DFT results

GFN1-xTB (tight binding) gives B2PN (P-4m2) (-2.4% biaxial strain in the (001) plane, other dimensions held) a directional harmonic mean hole mass ⟨1/m$_{h}$*⟩⁻¹ of 0.388 m0, a strain energy of 18.95 meV/atom and a ⟨σ$_{∥}$⟩ (tension positive) of -15.05 GPa.
MS2 predicts that orthorhombic GaInNSb (Pmc2$_{1}$) (uniaxial strain ε = -1% along [001]) has a DOS near E$_{F}$ (about ±0.2 eV) of 0.113 states/eV per atom.
GGA-PBE gives tetragonal Ag$_{6}$O$_{2}$ClI (P4/mmm) (fixed Na$_{6}$O$_{2}$ClI cell) an average nearest-neighbor distance of 2.486 Å and a ⟨d$_{NN}$⟩ (Ag site, 2-fold coordination) of 2.324 Å.
GGA-PBE predicts that tetragonal RuTiSr$_{2}$O$_{6}$ (P4/mbm) has a DOS near E$_{F}$ (about ±0.4 eV) of 0.265 states/eV per atom and a relative energy E$_{rel}$ (reference: I4/m ordering) of 7.960 meV/atom.
GGA-PBEsol gives monoclinic Y$_{2}$InGaN$_{4}$ (P2/m) (remark: without LO-TO splitting) a maximum zone-center phonon frequency (no LO-TO splitting) of 601 cm⁻¹.
PET-OMat-S (machine-learned potential) gives tetragonal MoTa$_{2}$C$_{3}$ (I4/mmm) (uniaxial strain ε = -2% along [100]) a cell volume per atom of 11 Å³/atom.
r²SCAN predicts that a sheet of Sn2Si4As3P3 has a calculated minimum direct energy gap of 2.006 eV.
GGA-PBEsol gives MgCdZn8O10 (P3m1) (-1% uniaxial strain along [1-100]) a mean lateral strain ε$_{lat}$ of 0.362 %.
SevenNet-0 (machine-learned potential) predicts that orthorhombic AlSc$_{4}$N$_{5}$ (Immm) has an E$_{form}$ of -1.8 eV/atom.
GGA-PBEsol gives MoFeB (P-62m) (on the lattice of NbFeB) (remark: doubtful) a magnetic moment per atom of 0.4 μB/atom.
r²SCAN gives NaTl-type InLi a DOS near E$_{F}$ (about ±0.2 eV) of 0.133 states/eV per atom.
r2SCAN+D3(BJ)-ATM predicts that monoclinic V$_{2}$GaAlSe$_{8}$ (C2) has a calculated minimum direct energy gap of 0.370 eV.
optB86b-vdW predicts that trigonal NbSiC$_{2}$ (P3m1) (uniaxial strain ε = +2% along [11$\bar{2}$0]) has a DOS near E$_{F}$ (about ±0.4 eV) of 0.238 states/eV per atom.
LDA gives clinopyroxene MgGeO$_{3}$ (C2/c) (uniaxial strain ∥ [001]: +3.6%, transverse dimensions constant) a directional harmonic mean hole mass ⟨1/m$_{h}$*⟩⁻¹ of 1.971 m0, a strain energy of 10.20 meV/atom and a uniaxial stress (tension positive) of 8.308 GPa.
MACE-MPA-0 (machine-learned potential) gives orthorhombic SiO$_{2}$ (Pna2$_{1}$) an E$_{form}$ of -3.0 eV/atom. When SiO2 (alpha, P3121) is measured, the formation enthalpy is -3.1471 eV/atom (298 K).
WC predicts that body-centered tetragonal In (pressurized to 2 GPa) has a (ρλ)_ab of 6.456 10⁻¹⁶ Ω m² and a (ρλ)_c of 7.388 10⁻¹⁶ Ω m².
LDA (VWN) predicts that α-SnO (P4/nmm) (biaxially strained by -0.8% in the (100) plane) has a DOS near E$_{F}$ (about ±0.2 eV) of 0.034 states/eV per atom.
MACE-MPA-0 (machine-learned potential) predicts that rhombohedral SnZnO$_{3}$ (R$\bar{3}$) (fixed ZnGeO$_{3}$ cell) has an isotropic shear modulus μ (Hill approximation) of 61.07 GPa, a Hill-averaged Young's modulus of 171.4 GPa, an elastic stiffness constant C$_{11}$ of 407.6 GPa, an elastic stiffness constant C$_{12}$ of 288.0 GPa, an elastic stiffness constant C$_{13}$ of 238.1 GPa and an elastic stiffness constant C$_{33}$ of 350.1 GPa.
GGA-PBEsol predicts that HfMoNbN3 (Imm2) has a crystallographic density D$_{x}$ of 10.58 g/cm³, an average nearest-neighbor distance of 2.146 Å, a cell parameter a of 3.082 Å, a cell length b of 4.348 Å, a length of lattice vector c of 9.587 Å and a ⟨d$_{NN}$⟩ (Mo site, 6-fold coordination) of 2.247 Å.
MACE-MPA-0 (machine-learned potential) gives cubic Fe$_{3}$Mn (Pm$\bar{3}$m) (+1.5% biaxial strain parallel to (001), zero out-of-plane strain) a lowest Γ-point phonon frequency excluding acoustic modes (imaginary reported as negative) of 132.3 cm⁻¹.
PBE0@PBE predicts that BaGa2ZrO6 (R32) has a calculated minimum direct energy gap of 5.173 eV.
GGA-PBE gives cubic Ni$_{2}$CoMn (F$\bar{4}$3m) an E$_{form}$ of 0.1 eV/atom.
GGA-PBEsol gives bct Si (I4/mmm) an elastic stiffness constant C$_{33}$ of 182.5 GPa, an elastic stiffness constant C$_{44}$ of 48.28 GPa, a Poisson's ratio (Hill) of 0.275, a Vickers hardness (empirical model) of 6.692 GPa, a longitudinal wave velocity of the polycrystalline aggregate of 8.106 km/s and a shear sound speed (polycrystalline) of 4.519 km/s. In the lab, Si (Fd-3m) shows a Vickers hardness of 12 GPa, a longitudinal speed of sound of 9.05 km/s and a transverse speed of sound of 5.34 km/s. In the lab, Si (phase not stated) shows a Poisson's ratio of 0.22 (single crystal, listed for {111} silicon).
r²SCAN gives orthorhombic MoTi (Cmmm) an E$_{form}$ of -0.1 eV/atom.